When Fe2SiP (space group Pmc21) (spins alternating (100) planes) is calculated with PBE, the D_calc is 6.247 g cm⁻³ and the mean nearest-neighbour distance is 2.263 angstrom.
We ran PBEsol on MgCdZn3Te5 (space group R3m) and found that its D_calc is 5.333 g cm⁻³, its mean nearest-neighbour distance is 2.663 angstrom, its length of lattice vector a is 4.388 angstrom, its c lattice constant is 54.39 angstrom and its average Te-site bond length (4 nearest neighbors) is 2.700 angstrom.
When rhombohedral AsIMg2 (space group R3m, rhombohedral) is calculated with GW (G₀W₀@PBE), the calculated energy band gap is 1.7 eV.
When rhombohedral Cd5S3Se2 (space group R3m, rhombohedral) ((0001) plane strained biaxially by +2%) is calculated with PET-OMAD-S+D3(BJ) (machine-learned potential), the E_strain is 5.603 meV/atom and the half-trace of the in-plane stress tensor (compression negative) is 1.788 GPa.
When 1T-tin(IV) selenide is calculated with r2SCAN+rVV10, the calculated lowest direct bandgap is 1.474 eV. Experimentally, it has a smallest direct gap of 1.62 eV (CdI2 type, single crystal, 300 K, forbidden direct transitions, optical absorption edge).
When cubic BaHf2O6Sr (space group Fm-3m, cubic) is calculated with PBE (remark: doubtful: it includes the strain energy of another functional's geometry), the E_f is -3.3 eV atom⁻¹.
We ran PBE0 on orthorhombic BaHfO6SrTi (space group Pmm2, orthorhombic) and found that its calculated energy band gap is 4.9 eV.
We ran PBEsol on NiCuAl2 (space group P4/mmm) and found that its elastic Debye temperature θD is 486.7 K.
We ran HSE06 on a sheet of hafnia and found that its EA is 2.5 eV.
When tetragonal Al3HgLa (space group I4mm, tetragonal) is calculated with SevenNet-0 (machine-learned potential), the compression modulus is 73 GPa.
When tetragonal lead(II) chloride (space group P42/mnm, tetragonal) is calculated with GW (G₀W₀@LDA), the calculated lowest direct bandgap is 4.742 eV. In the lab, PbCl2 (Pnma) shows a band gap of 4.86 eV (probably a direct gap, at an unstated temperature, from optical spectra, on microcrystals embedded in NaCl).
We ran PET-MAD-S 1.6 (machine-learned potential) on Ti3TaSi4 (space group Pmmm) and found that its Hill shear modulus is 62.26 GPa, its modulus of elasticity (Hill average) is 162.6 GPa, its VRH Poisson's ratio is 0.306, its polycrystalline longitudinal sound velocity is 6.016 km/s, its transverse wave speed cT in a polycrystalline solid is 3.183 km/s and its elastic Debye temperature θD is 431.9 K.